Calculated properties

crystal & space group & method & atomic volume [A^3/atom] & measured \\
\hline
Cu2Ag6Zn3Si2 & Pmma & r2SCAN & 15.5 & - \\
Zn6GaAlSb4Te5 & P21 & r²SCAN+rVV10 & 29.1 & - \\
YSb3Se6 & Pmn21 & r2SCAN & 27.9 & - \\
Tl4Zr3Se8 & R-3m & r²SCAN+rVV10 & 26.9 & - \\
Ca4Ti2Ta3N9 & P2/m & PBEsol & 11.4 & - \\
Li4Lu2HfPt9Be38 & P3m1 & r2SCAN & 10.1 & - \\
niobium digermanide & Fddd & r2SCAN & 16.3 & - \\
RaSnS3 & Pnma & HSE06+D3 & 24.5 & - \\
Mg2GeSe4 & Pnma & r2SCAN & 23.9 & - \\
K6LiCoTa4O12F6 & P-3m1 & r²SCAN+rVV10 & 12.5 & - \\
CrTi2V2O8 & Pc & r²SCAN+U & 10.2 & - \\
ThNiPb & P63mc & r2SCAN & 24.1 & - \\
sodium aurate & C2/m & r2SCAN & 13.3 & - \\
KLiSn2Te3 & P63mc & HSEsol & 31.2 & - \\
BPH6 & Pmn21 & r²SCAN+rVV10 & 10.2 & - \\
Fe4Ni3 & P-1 & r2SCAN & 11.3 & - \\
Al2GeTe & I-42d & r2SCAN & 26.7 & - \\
GdAu3O6 & C2/c & r2SCAN & 13.8 & - \\
KScBr4 & P21/c & HSE06 & 35.4 & - \\
Ta3N2 & P63/mmc & r²SCAN+rVV10 & 12.2 & - \\
Sc(C2H3O3N2)(OH)F & P21 & HSE06 & 10.1 & - \\
KZnAs & P63/mmc & r²SCAN+rVV10 & 25.7 & volume 26.43 Å³/atom (diffraction) \\
Mn2CoNi4Cu & I4/mmm & r2SCAN & 11.4 & - \\
CaBi4Nb2O11Te & Pmc21 & r²SCANh & 15.2 & - \\
PrOs4P12 & Im-3 & r2SCAN & 15.7 & - \\
Ca6N2Te3 & R-3c & r²SCAN+rVV10 & 24.6 & - \\
PrCuO2 & R-3m & r²SCANh & 17.6 & volume 17.34 Å³/atom (diffraction) \\
Ag3Cu3P2S8 & P1 & r2SCAN & 19.2 & - \\
MgAl2Se4 & I-4 & r²SCAN+rVV10 & 25.1 & - \\
GaSiS & R-3m & r²SCAN+D4 & 21.3 & - \\
Pb2YRuO6 & C2/m & r2SCAN & 13.9 & - \\
K2SrMo2O8 & R-3m & r²SCAN+rVV10 & 16.1 & - \\